NaCuO2 [C2/m] was studied in HSE06, where its average volume per atom equals 11.6 Å3/atom. In the lab, NaCuO2 (C2/m) shows a volume of 11.45 Å³/atom (diffraction). Within PBEsol, ScHfN2 [R-3m] is found to have an average volume per atom of 11.2 Å3/atom.